First-principles data

With a learned potential, Reuss's bound at 300 K, on a structure that the potential relaxed and DFT didn't, we obtain for monoclinic cobalt orthoarsenate (Co3(AsO4)2) in P21/c a Reuss bulk modulus at 300 K by a learned potential of 123.9 GPa.
With a learned potential, Reuss's bound at 300 K, on a structure that the potential relaxed and DFT didn't, we obtain for B3 aluminium arsenide a Reuss bulk modulus at 300 K by a learned potential of 78.3 GPa. In experiments on AlAs (F-43m), the bulk modulus is 74 GPa (X-ray diffraction in a diamond anvil cell).
Calculations on tetragonal Al2GeTe in I-42d with a learned potential, Reuss's bound at 300 K, on a structure that the potential relaxed and DFT didn't yield a Reuss bulk modulus at 300 K by a learned potential of 57.2 GPa.
Calculations on ZnAl2O4 spinel in Fd-3m with a learned potential, Reuss's bound at 300 K, on a structure that the potential relaxed and DFT didn't yield a Reuss bulk modulus at 300 K by a learned potential of 212.0 GPa. In experiments on it, the bulk modulus is 201.7 GPa (normal spinel, high-pressure powder X-ray diffraction).
With a learned potential, Reuss's bound at 300 K, on a structure that the potential relaxed and DFT didn't, we obtain for rhombohedral magnesium metastannate (MgSnO3) in R3c a Reuss bulk modulus at 300 K by a learned potential of 178.6 GPa.
With a learned potential, Reuss's bound at 300 K, on a structure that the potential relaxed and DFT didn't, we obtain for LiSrPO4 in P61 a Reuss bulk modulus at 300 K by a learned potential of 72.2 GPa.
With a learned potential, Reuss's bound at 300 K, on a structure that the potential relaxed and DFT didn't, we obtain for orthorhombic TaWB2 in Amm2 a Reuss bulk modulus at 300 K by a learned potential of 315.0 GPa. Measurements on Ta0.5W0.5B (alloy, Cmcm) find a bulk modulus of 337 GPa (radial X-ray diffraction in a diamond-anvil cell).
Calculations on rhombohedral MgScAlO4 in R3m with a learned potential, Reuss's bound at 300 K, on a structure that the potential relaxed and DFT didn't yield a Reuss bulk modulus at 300 K by a learned potential of 177.3 GPa. When MgScAlO4 (rhombohedral YbFe2O4-type layered, R-3m) is measured, the bulk modulus is 143 GPa (300 K, high-pressure synchrotron powder XRD).
Calculations on tetragonal La4BiTe3 in I4/mmm with a learned potential, Reuss's bound at 300 K, on a structure that the potential relaxed and DFT didn't yield a Reuss bulk modulus at 300 K by a learned potential of 58.9 GPa.
With a learned potential, Reuss's bound at 300 K, on a structure that the potential relaxed and DFT didn't, we obtain for alpha-AgGaO2 in R-3m a Reuss bulk modulus at 300 K by a learned potential of 153.7 GPa. Measurements on it find a bulk modulus of 169 GPa (3-layer polytype, powder, synchrotron XRD to 9.7 GPa).
Calculations on tetragonal zirconium orthogermanate (ZrGeO4) in I41/a with a learned potential, Reuss's bound at 300 K, on a structure that the potential relaxed and DFT didn't yield a Reuss bulk modulus at 300 K by a learned potential of 232.4 GPa. In the lab, it shows a bulk modulus of 238 GPa.
Calculations on rhombohedral SrCeN2 in R-3m with a learned potential, Reuss's bound at 300 K, on a structure that the potential relaxed and DFT didn't yield a Reuss bulk modulus at 300 K by a learned potential of 124.6 GPa.
Calculations on monoclinic Hg2CdS3 in Cc with a learned potential, Reuss's bound at 300 K, on a structure that the potential relaxed and DFT didn't yield a Reuss bulk modulus at 300 K by a learned potential of 67.1 GPa.
Calculations on zircon (ZrSiO4) with a learned potential, Reuss's bound at 300 K, on a structure that the potential relaxed and DFT didn't yield a Reuss bulk modulus at 300 K by a learned potential of 227.7 GPa. As measured, ZrSiO4 (I41/amd) has a bulk modulus of 233.3 GPa (zircon, 293 K, resonant ultrasound spectroscopy).